DFT results

cubic perovskite lead metastannate
functional: PBEsol
modulus of rigidity (Hill average): 87.47 GPa
Young's modulus (Voigt–Reuss–Hill average): 223.0 GPa
elastic constant C11: 296.8 GPa
elastic constant C12: 98.74 GPa
elastic constant C44: 80.52 GPa

GeSi3O8 in C2
functional: SevenNet-0 (machine-learned potential)
V/N: 15.4 Å3/atom

ordered Ge₀.₅Si₀.₅O₂ in Cmmm
functional: PET-OMat-S+D3(BJ) (machine-learned potential)
V/N: 8.7 Å3/atom

TaVGe₄ in Pmc2₁
functional: r2SCAN
V/N: 16.0 Å3/atom

rock salt germanium monoselenide in Fm3̄m
functional: SevenNet-0 (machine-learned potential)
polycrystalline longitudinal elastic wave velocity v_l: 4.605 km/s
shear sound speed (polycrystalline): 2.688 km/s
elastic-constant Debye temperature T_D: 311.4 K

CdIn₂O₄ in I4/mmm, P = 4 GPa
functional: PBEsol
a-axis length: 4.019 angstrom
c-axis lattice parameter: 10.88 angstrom
theoretical density: 7.672 g/cm3
⟨d_NN⟩: 2.148 angstrom
In-site bond length averaged over the 4 nearest neighbours: 2.251 angstrom
experiment: CdIn2O4 (spinel, Fd-3m) at ambient pressure: density 6.92 g/cm³ (powder)

Mo₂WN₃ in P6̄m2, biaxial ε_∥ = +2%, (112̄0) plane
functional: rSCAN
density of states within about 0.4 eV of the Fermi energy: 0.483 states/eV per atom

MgZn2O3 in C2/m, -0.75% biaxial strain in the (001) plane
functional: PBEsol
longest O bond length in the first coordination shell: 2.133 angstrom
strain along the (001) plane normal: 0.530 %

HfSiO4 in Fmmm
functional: MACE-MPA-0 (machine-learned potential)
V/N: 24.0 Å3/atom
experiment: HfSiO4 (I41/amd): volume 10.73 Å³/atom (diffraction)

magnesium germanium nitride in P3m1, P = 12 GPa
functional: GW (G0W0 from PBE)
calculated bandgap energy: 1.90 eV
experiment: MgGeN2 (Pna21): band gap 4.28 eV (film, optical transmittance)

AlGa₂In₃As₆ in P3m1
functional: PET-OMat-S+D3(BJ) (machine-learned potential)
remark: without LO-TO splitting
highest phonon wavenumber at q = 0 (without LO–TO splitting): 352 1/cm

Hf₂GeSiO₈ in C2
functional: PBE
average electron effective mass: 0.69 m0